Computed values

At the SevenNet-0+D3(BJ) (machine-learned potential) level, Sc₂S₃ in C2/m (uniaxial strain ∥ [010]: +1%) shows a volume of 20 Å³/atom.
According to DFT (PBEsol), ZrPb4Ge5 in I-4 has a formation energy of 0.3 eV/atom.
At the optB88-vdW level, NaLiClBr in R3m (at 1 GPa) shows a calculated smallest direct gap of 4.608 eV.
According to LAK, PbIrPAs in P3m1 (biaxially strained by +2% in the (0001) plane, cell otherwise fixed) has a density of states within about 0.2 eV of the Fermi level of 0.392 states/eV per atom and a mean Fermi velocity of 6.433 10⁵ m/s.
According to DFT-LDA, AlBN2 in P-4m2 (-1.2% biaxial strain in the (001) plane) has an electron effective mass of 0.42 m_e.
According to DFT (PBE), γ-CuBr has a hole mass (harmonic mean over directions) of 0.445 m_e. As measured, it has a hole mass of 1.4 m_e (from emission band temperature shift, exciton-electron collision emission).
At the DFT-LDA level, ZrAlB₄ in Pmmm (biaxially strained by +2% in the (001) plane, cell otherwise fixed) (remark: without LO-TO splitting) shows a highest zone-center phonon of 935 cm-1.
According to rVV10, Hf3MoN4 in Imm2 (on the lattice of Hf3ZrN4) has a density of states within about 0.2 eV of the Fermi level of 0.452 states/eV per atom.
At the DFT (PBE) level, TiVO4 in Pc shows a density of states within about 0.4 eV of the Fermi level of 0.358 states/eV per atom, a spin polarisation near the Fermi level of 91.95 % and a largest spin moment on one atom of 0.910 μB.
At the DFT-LDA level, MgBrI in P3m1 (uniaxial strain ∥ [112̄0]: +1.6%) shows an energy relative to the unstrained cell of 1.032 meV/atom and a uniaxial stress, positive in tension of 0.768 GPa.
According to DFT-LDA, ordered RuGe₀.₂₅Si₀.₇₅ in R3 (remark: doubtful: it includes the strain energy of another functional's geometry) has a formation energy of -0.5 eV/atom.
According to DFT-LDA, a sheet of Sb2SeTe2 (+1.5% biaxial strain in its plane) (remark: doubtful) has an electron affinity of 5.0 eV.
According to DFT (PBE), Fe₂OSe in I4̄m2 (remark: not the ground state) has a calculated band gap of 0.0 eV.
According to SevenNet-l3i5 (machine-learned potential), GaSb has a shear modulus (Hill average) of 16.98 GPa, a Young's modulus (Hill average) of 41.40 GPa, an elastic constant C11 of 41.31 GPa, an elastic constant C12 of 16.16 GPa, an elastic constant C44 of 20.77 GPa and a Poisson's ratio (Hill average) of 0.219. Experiment gives it a shear modulus of 34.2 GPa (isotropic average of measured elastic constants), a Young's modulus of 76 GPa (sphalerite), a C11 of 88.4 GPa (at 298 K, from ultrasonic wave velocities), a C12 of 40.4 GPa (ZnS type, single crystal, adiabatic), a C44 of 43.3 GPa (zincblende, single crystal) and a Poisson's ratio of 0.248 (isotropic average of measured elastic constants).
According to r2SCAN meta-GGA, SiC in Pmma (lattice fixed to that of GeC) has a mean distance to the nearest neighbour of 1.926 Å and a mean distance from the Si site to its first shell of neighbours of 1.956 Å.
At the DFT (PBE) level, SmY₂Fe₂Co₇ in R3̄m shows a formation energy of -0.2 eV/atom.